SnNiPd (P4/nmm)
functional: r2SCAN
volume: 15.9 Å3/atom

AuTa4 (I4/m), biaxial ε_∥ = +2%, (110) plane
functional: PET-OMAD-S (machine-learned potential)
remark: without LO-TO splitting
highest optical phonon frequency at Γ: 165 cm-1

LuKO2 (P63/mmc)
functional: PET-OMAD-S (machine-learned potential)
remark: without LO-TO splitting
highest optical phonon frequency at Γ: 496 cm-1

Al3Ca4LiN6 (Im-3m)
functional: PBEsol
near-Fermi-level density of states (DOS, window half-width ≈ 0.4 eV): 0.176 states/eV per atom
Hill-averaged shear modulus G_H: 36.83 GPa
Hill-averaged Young's modulus: 93.63 GPa
second-order elastic constant C11: 124.1 GPa
second-order elastic constant C12: 40.19 GPa
second-order elastic constant C44: 33.75 GPa

Cu2SrO2 (I41/amd), uniaxial [110] strain of +1.6%, laterally clamped
functional: r2SCAN
low-frequency dielectric constant: 14.2

SiO2 (P21/c), biaxial ε_∥ = -1.5%, (100) plane
functional: r2SCAN
calculated minimum direct band gap: 6.312 eV
measured: unstrained SiO2 (P42/mnm): optical gap 8.75 eV (single crystal, 290 K, optical absorption threshold)

Ga5P4Sb (R3m)
functional: PBEsol
second-order elastic constant C44: 39.27 GPa
Hill-averaged Poisson ratio: 0.255
theoretical Vickers hardness (H_v, empirical model): 6.538 GPa
v_L (polycrystal): 5.375 km s⁻¹
shear sound speed (polycrystalline): 3.083 km s⁻¹
θ_D from the mean sound velocity: 365.8 K

CoHfSrAs2 (I-4m2)
functional: PET-OMat-S (machine-learned potential)
ΔE_f: -0.76 eV atom⁻¹